When SnGeS2 in Pmn21 is calculated with vdW-DF, the calculated electronic band gap is 1.20 eV.

We ran HSE06@PBE on PbSnHf2O6 in P4/mmm and found that its calculated electronic band gap is 3.07 eV.

We ran MS2 on GaBC in P-6m2 and found that its calculated electronic band gap is 0.00 eV.

When AuAg9InSn in P4mm is calculated with DFT-PBE, the calculated electronic band gap is 0.00 eV.

We ran LAK on Ba2CdGeO5 in Pmm2 (at 6 GPa) and found that its calculated electronic band gap is 0.00 eV.

When epsilon-Fe2N-type W2C is calculated with LAK, the calculated electronic band gap is 0.00 eV. In experiments on W2C (hexagonal), the band gap is 0 eV (a metal, no gap).

When HfGeO4 in Cmmm (+3.6% shear strain between [001] and [100]) is calculated with BLYP, the calculated electronic band gap is 1.34 eV.

When monoclinic ZrO2 in P21/c is calculated with HSE06@PBE, the calculated electronic band gap is 5.56 eV. As measured, it has a band gap of 5.5 eV.

We ran HSE06@PBE on Li2CO3 in C2/m and found that its calculated electronic band gap is 6.58 eV. Experiment gives Li2CO3 (C2/c) an optical gap of 7.5 eV (roughly, between 7.1 and 7.6 eV by the onset's assumed shape, at 295 K, by reflection electron energy loss spectroscopy).

We ran DFT-r2SCAN on RbLiSO in P3m1 and found that its calculated electronic band gap is 1.06 eV.

When Li2ZrTeO6 in R3 is calculated with DFT-HSE06, the calculated electronic band gap is 4.41 eV. Experimentally, it has a band gap of 4.08 eV.

When W3MoS6Se2 in P3m1 (+3% uniaxial strain along [11-20], other dimensions held) is calculated with optB88-vdW, the calculated electronic band gap is 0.31 eV.

When W2Mo2SeTe7 in P3m1 (-3% biaxial strain in the (0001) plane) is calculated with optB88-vdW, the calculated electronic band gap is 0.47 eV.

We ran SCAN on K2SeBr6 in Fm-3m (at 2 GPa) and found that its calculated electronic band gap is 1.51 eV.

We ran DFT-r2SCAN on NbWMoSi6 in Imm2 (at 2 GPa) and found that its calculated electronic band gap is 0.00 eV.

When InY2AlN4 in P-4m2 (-0.5% uniaxial strain along [100]) is calculated with HSE06@PBE, the calculated electronic band gap is 1.20 eV.

When cubic RbZnF3 is calculated with HSE06@PBE, the calculated electronic band gap is 6.05 eV.

We ran DFT-PBEsol on Ge2Bi2Te5 in Cm (-0.8% biaxial strain in the (001) plane) (remark: doubtful: the k-points may have missed a band edge, or a crossing of bands) and found that its calculated electronic band gap is 0.23 eV.

When In2Al3P2As3 in R3m (-1.5% biaxial strain in the (11-20) plane) is calculated with DFT-HSE06, the calculated electronic band gap is 1.48 eV.

When ideal beta-cristobalite GeO2 in Fd-3m (+2% biaxial strain in the (110) plane, other dimensions held) is calculated with AM05, the calculated electronic band gap is 1.50 eV. In the lab, unstrained GeO2 (rutile, P42/mnm) shows a band gap of 4.68 eV (10 K, optical absorption).

We ran DFT-PBEsol on InGaAl2N4 in P-42m (+1% biaxial strain in the (001) plane, other dimensions held) and found that its calculated electronic band gap is 1.79 eV.

When KNbO3 in P4mm (+1.5% biaxial strain in the (001) plane) is calculated with MS2, the calculated electronic band gap is 1.81 eV.

We ran DFT-PBE on PdNi3Ge4 in Pm (-2.4% uniaxial strain along [100], other dimensions held) and found that its calculated electronic band gap is 0.00 eV.

When a 2D sheet of Zn2NCl is calculated with PBE0@PBE, the calculated electronic band gap is 2.42 eV.

When CaF2 in Fm-3m (+0.5% uniaxial strain along [001]) is calculated with TASK, the calculated electronic band gap is 10.22 eV. In the lab, unstrained CaF2 (Fm-3m) shows a band gap of 12.6 eV.

We ran DFT-PBEsol on LiTaO3 in P4/mbm and found that its calculated electronic band gap is 2.35 eV. As measured, LiTaO3 (R3c) has a band gap of 4.7 eV.

We ran PBE+D3(BJ) on Sn4S7Te in P3m1 (+1.5% biaxial strain in the (0001) plane) and found that its calculated electronic band gap is 0.00 eV.

When cubic CsCdCl3 in Pm-3m (+3% biaxial strain in the (001) plane) is calculated with GW (G0W0@PBE), the calculated electronic band gap is 3.57 eV. In the lab, unstrained CsCdCl3 (P63/mmc) shows an optical gap of 4.75 eV (optical absorption).

We ran DFT-PBE on a 2D sheet of SnP2S6 and found that its calculated electronic band gap is 1.35 eV.

We ran PBEsol0 on CdI2-type SnSe2 (-3% biaxial strain in the (0001) plane) and found that its calculated electronic band gap is 1.56 eV. Measurements on unstrained SnSe2 (P-3m1) find a band gap of 1.02 eV.

When Zn4SSe2Te in Fmm2 is calculated with HSE06@PBE, the calculated electronic band gap is 2.13 eV.

We ran DFT-HSE06 on a 2D sheet of GeSSe (+2% biaxial strain in its plane) and found that its calculated electronic band gap is 0.92 eV.